{"formula": "MnFe2Pd3Ni6", "sg": "Pmm2", "case": "+1.6% biaxial strain parallel to (001)", "xc": "optB88-vdW", "density of states within about 0.4 eV of the Fermi level [states/eV per atom]": 0.869, "spin polarisation near the Fermi level [%]": -44.98, "largest spin moment on one atom [μB]": 3.498}
{"formula": "Cd3Zn5S5Se3", "sg": "Cm", "xc": "SevenNet-0 (machine-learned potential)", "lowest optical phonon at the zone centre (negative if imaginary) [cm⁻¹]": 35.83}
{"formula": "Na2La2Si3O10", "sg": "I4/mmm", "case": "-2.4% biaxial strain parallel to (001)", "xc": "DFT (PBE)", "hole mass (harmonic mean over directions) [m_e]": 1.179}
{"formula": "CuCl2", "sg": "Fm-3m", "xc": "PBE+D3", "remark": "doubtful: it includes the strain energy of another functional's geometry", "formation energy [eV/atom]": -0.07, "experiment": "CuCl2 (C2/m): formation enthalpy = -223.6 kJ/mol"}
{"formula": "half-Heusler LuNiBi", "xc": "rev-vdW-DF2", "volume [Å³/atom]": 21.8}
{"formula": "SnHg3Se2Te2", "sg": "C2/m", "xc": "MACE-MPA-0 (machine-learned potential)", "volume [Å³/atom]": 29.2}
{"formula": "NiCrO4", "sg": "Pnma", "xc": "DFT (PBEsol)", "volume [Å³/atom]": 11.2, "experiment": "NiCrO4 (Cmcm): volume = 11.51 Å³/atom (diffraction)"}
{"formula": "Na2TaNbO6", "sg": "Fm-3m", "case": "P = 12 GPa", "xc": "PET-OMat-S (machine-learned potential)", "volume [Å³/atom]": 12.0}
{"formula": "CdZn3S2Se2", "sg": "P3m1", "case": "[1-100] axis strained by +2.4%, remaining dimensions unchanged", "xc": "SevenNet-0+D3(BJ) (machine-learned potential)", "energy relative to the unstrained cell [meV/atom]": 3.583, "uniaxial stress, positive in tension [GPa]": 2.092}
{"formula": "Zn3GeO4", "sg": "R3m", "case": "+1% biaxial strain parallel to (0001)", "xc": "vdW-DF2", "energy relative to the unstrained cell [meV/atom]": 1.843, "mean in-plane stress, positive in tension [GPa]": 2.078}
{"formula": "delta2-MoN", "case": "[1-100] axis strained by +2%, remaining dimensions unchanged", "xc": "DFT-LDA", "calculated band gap [eV]": 0.00, "experiment": "unstrained MoN (P63mc): band gap = 0 eV (a metal, no gap)"}
{"formula": "Ga5Al3Se8", "sg": "P3m1", "xc": "r2SCAN+rVV10", "calculated smallest direct gap [eV]": 1.758}